Computed values

With GLLB-SC, we obtain for Zn$_{3}$S$_{2}$Se (#21) (-2.4% strain applied along the [010] axis) a calculated minimum direct energy gap of 1.977 eV.

With PBE+D3(BJ), we obtain for Ca2Cu (Pnma) an average DOS within approximately ±0.4 eV of the Fermi level of 0.771 states/eV per atom.

With DFT-PBE, we obtain for Li$_{2}$Br$_{3}$ (#167) an average volume per atom of 24.3 A^3/atom.

Calculations on Hf$_{3}$SnS$_{8}$ (#115) with rev-vdW-DF2 yield an enthalpy of formation of -1.24 eV atom⁻¹.

Calculations on VSiCSn (#156) with DFT-PBE yield a mass density of 4.850 g/cc, an average nearest-neighbor distance of 2.084 Å, a cell length a of 3.379 Å, a c of 7.262 Å and an average V-site bond length (4 nearest neighbors) of 2.626 Å.

Calculations on Ti2C (Fd-3m) (+1.6% biaxial strain in the (110) plane, other dimensions held) with PW91 yield a calculated E$_{g}$ of 0.00 eV.

With DFT-PBEsol, we obtain for Fe$_{2}$Co$_{3}$Ni$_{3}$ (#99) ((110)-plane biaxial strain: +4.5%, cell clamped out of plane) a magnetization M of 1.53 μB/atom.

With DFT-PBEsol, we obtain for HfNbO4 (Cmmm) (remark: doubtful: it includes the strain energy of another functional's geometry) an enthalpy of formation of -3.20 eV atom⁻¹.

With r²SCAN+D3(BJ)-ATM, we obtain for KLaHf$_{2}$O$_{6}$ (#123) an effective mass of electrons of 1.13 m₀.

With DFT-PBEsol, we obtain for lanthanum yttriate (#164) an enthalpy of formation of -3.56 eV atom⁻¹.

With DFT-r2SCAN, we obtain for hcp aluminium an average volume per atom of 16.0 A^3/atom. Experiment gives Al (Fm-3m) a volume of 16.60 Å³/atom (diffraction).

Calculations on Al$_{4}$Bi$_{2}$AsSb (#111) with DFT-PBEsol yield an elastic Debye temperature θ$_{D}$ of 248.0 K.

Calculations on hafnium(IV) chloride (#13) (-1% strain applied along the [001] axis) with PBE+D3(BJ) yield an effective mass of electrons of 2.57 m₀.

With DFT-PBE, we obtain for TiFe$_{6}$Si$_{6}$ (#191) a magnetization M of 0.59 μB/atom.

Calculations on Zr3Mo2CrN6 (P3m1) with DFT-HSE06 (remark: not the ground state) yield a maximum atom-resolved spin moment of 2.323 μ_B.

Calculations on Fe$_{4}$GaAlB$_{4}$ (#65) (magnetic ordering: ferromagnetic) with DFT-PBE yield an average DOS within approximately ±0.2 eV of the Fermi level of 0.374 states/eV per atom, a spin polarization P close to the Fermi level of -1.62 % and a maximum atom-resolved spin moment of 1.375 μ_B.

With DFT-PBEsol, we obtain for Sr$_{2}$HfSnO$_{6}$ (#123) a mass density of 6.956 g/cc, an average nearest-neighbor distance of 2.205 Å, a cell length a of 5.757 Å, a c of 4.095 Å and an average Sr-site bond length (4 nearest neighbors) of 2.878 Å.

Calculations on ZnCuRh4O8 (F-43m) (-3.6% biaxial strain in the (111) plane, other dimensions held) with PBE+U yield an average DOS within approximately ±0.4 eV of the Fermi level of 0.381 states/eV per atom, an E$_{strain}$ of 37.90 meV atom⁻¹ and a mean in-plane stress (negative in compression) of -15.62 GPa.

Calculations on MgSiNSb (P3m1) (-2% uniaxial strain along [0001]) with RPBE yield a calculated minimum direct energy gap of 0.345 eV.

Calculations on BaMgS$_{2}$ (#166) with PW91 yield a calculated E$_{g}$ of 1.99 eV.

With PBE+U, we obtain for CaP$_{2}$Cr$_{2}$O$_{8}$ (#148) an average volume per atom of 11.6 A^3/atom. Experiment gives CaP2Cr2O8 (C2/c) a volume of 12.50 Å³/atom (diffraction).

Calculations on shandite Co$_{3}$Sn$_{2}$S$_{2}$ ((11$\bar{2}$0) in-plane biaxial strain of -1%) with DFT-PBEsol yield an average DOS within approximately ±0.2 eV of the Fermi level of 0.478 states/eV per atom, a spin polarization P close to the Fermi level of 36.72 %, a maximum atom-resolved spin moment of 0.334 μ_B, an E$_{strain}$ of 2.365 meV atom⁻¹ and a mean in-plane stress (negative in compression) of -2.386 GPa. In the lab, unstrained Co3Sn2S2 (rhombohedral shandite-type, kagome Co layers, R-3m) shows an ordered moment of 0.32 μB (single crystal, for Co, 2 K, bulk magnetization).

Calculations on BiAlO3 (P63/mmc) with mBJ yield a calculated E$_{g}$ of 2.68 eV.

Calculations on boron nitride (#42) (+1% strain applied along the [010] axis) with rev-vdW-DF2 yield an E$_{strain}$ of 0.015 meV atom⁻¹ and a uniaxial tensile stress (negative in compression) of 0.337 GPa.

With DFT-PBEsol, we obtain for Cu$_{2}$NiAg (#216) an average volume per atom of 12.5 A^3/atom.

With GFN1-xTB (tight binding), we obtain for 3R-molybdenum(IV) selenide ((0001) in-plane biaxial strain of +0.75%) (remark: doubtful: it relaxed to a cell whose proportions differ from the given one's by over 8%) a lowest ω$_{opt}$(Γ) (< 0 if imaginary) of 129.6 1/cm.

Calculations on K$_{3}$NaS$_{2}$O$_{8}$ (#164) with DFT-PBEsol yield a B$_{0}$ of 34 GPa.

With CHGNet 0.3.0 (machine-learned potential), we obtain for β-Cu2P2O7 (C2/m) (+0.5% biaxial strain in the (100) plane) (remark: not the ground state) an E$_{strain}$ of 0.010 meV atom⁻¹ and a mean in-plane stress (negative in compression) of 0.125 GPa.

With DFT-r2SCAN, we obtain for Ge4SSe3 (P-1) (remark: doubtful: it includes the strain energy of another functional's geometry) an enthalpy of formation of -0.22 eV atom⁻¹.

With PBE0@PBE, we obtain for an atomically thin sheet of indium trichloride an electron affinity χ of 3.39 eV.

Calculations on an atomically thin sheet of indium(II) selenide with DFT (LDA) yield an ionization potential (IP) of 6.20 eV.

Calculations on ZnO (P42/mnm) with PBE+D3(BJ) yield a mass density of 5.361 g/cc, an average nearest-neighbor distance of 1.951 Å, a cell length a of 5.551 Å, a c of 3.273 Å and a shortest distance between zinc and a neighbouring atom of 1.951 Å. Measurements on ZnO (zincite, P63mc) find a density of 5.606 g/cm³.